According to PET-MAD-S 1.6+D3(BJ) (machine-learned potential), WMo2S2Se4 (Cm) (+2.4% uniaxial strain along [010]) has an atomic volume of 20.0 A^3/atom.

At the DFT (PBEsol) level, intermetallic LaZnGa (Imm2) shows an atomic volume of 21.6 A^3/atom.

According to DFT (PBEsol), ordered Ti2Mo0.5W0.5C2 (Pm) has an atomic volume of 11.4 A^3/atom.

According to hybrid DFT (HSE06), intermetallic Y3NbRu4 (P4/mmm) has an atomic volume of 18.3 A^3/atom.

According to PET-OMat-S (machine-learned potential), vanadium gold carbide (V2AuC) (R-3m) has an atomic volume of 12.6 A^3/atom.

At the rVV10 level, ordered AlSe0.5S0.5 (P2/m) shows an atomic volume of 24.1 A^3/atom.

At the TPSS level, Ni2Bi (Fd-3m) shows an atomic volume of 15.4 A^3/atom.

At the DFT (PBEsol) level, intermetallic NaSrZnBi (F-43m) shows an atomic volume of 28.6 A^3/atom.

According to rMS-RPBEl, ordered Ba0.75Sr0.25S0.25Se0.75 (Pmmm) has an atomic volume of 35.4 A^3/atom.

At the PET-MAD-S 1.6+D3(BJ) (machine-learned potential) level, CaFe2O4-type SrIn2O4 (ε_biax = -3% in the (010) plane) shows an atomic volume of 12.6 A^3/atom. Measurements on unstrained SrIn2O4 (Pnma) find a volume of 13.10 Å³/atom (diffraction).

At the AM05 level, Nb3CrC4 (Pm-3m) (-2% biaxial strain in the (001) plane) shows an atomic volume of 10.3 A^3/atom.

At the PET-OMat-S+D3(BJ) (machine-learned potential) level, zinc lutetium oxide (ZnLu2O4) (Fd-3m) shows an atomic volume of 13.3 A^3/atom.

At the PET-OMAD-S (machine-learned potential) level, In2AlBAs4 (Amm2) (at 3 GPa) shows an atomic volume of 21.9 A^3/atom.

According to PET-OMat-S+D3(BJ) (machine-learned potential), Hf2ZrS2Se4 (C2/m) (ε_biax = -1% in the (001) plane) has an atomic volume of 23.2 A^3/atom.

According to DFT (r2SCAN), intermetallic TiV2Cu (F-43m) has an atomic volume of 13.6 A^3/atom.

At the DFT (r2SCAN) level, CuIn3As2S2 (P-4m2) shows an atomic volume of 24.7 A^3/atom.

At the DFT (r2SCAN) level, half-Heusler TiPdGe shows an atomic volume of 17.3 A^3/atom. As measured, TiPdGe (P-62m) has a volume of 15.52 Å³/atom (293 K, diffraction).

According to WC, V2CuS4 (Imm2) (at 5 GPa) has an atomic volume of 16.7 A^3/atom.

At the DFT (PBEsol) level, RbTaO3 (Pm-3m) shows an atomic volume of 13.0 A^3/atom. Experiment gives RbTaO3 (C2/m) a volume of 16.53 Å³/atom (diffraction).

At the DFT (PBEsol) level, cubic Mn2FeGa (remark: doubtful) shows an atomic volume of 11.4 A^3/atom.

At the HISS level, GeS2 (P3121) (ε_biax = -1.5% in the (0001) plane) shows an atomic volume of 22.3 A^3/atom. In experiments on unstrained GeS2 (I-42d), the volume is 22.88 Å³/atom (diffraction).

According to hybrid DFT (HSE06), Cu2O3 (Fdd2) has an atomic volume of 10.0 A^3/atom.

At the DFT (r2SCAN) level, MgZn2Se2Te (Imm2) shows an atomic volume of 25.9 A^3/atom.

At the rev-vdW-DF2 level, Cs2ZrBr5I (I4mm) (ε_biax = +0.8% in the (100) plane) shows an atomic volume of 37.9 A^3/atom.